| Compound | Symmetry | measured | Functional | Result |
|---|---|---|---|---|
| zinc-blende BeO | - | BeO (wurtzite, P63mc): band gap = 10.6 eV | HSE06 hybrid DFT | calculated min. direct gap 9.52 eV |
| SrMgSi | Pnma | - | r²SCAN+rVV10 | formation energy -0.48 eV per atom |
| Ti₂RuIr | Fm-3m | - | anisotropic Eliashberg theory in PBEsol | superconducting critical temperature Tc (anisotropic Migdal–Eliashberg) 14.7 K |
| LiPdH₃ | Pm-3m | - | r2SCAN meta-GGA | formation energy -0.30 eV per atom |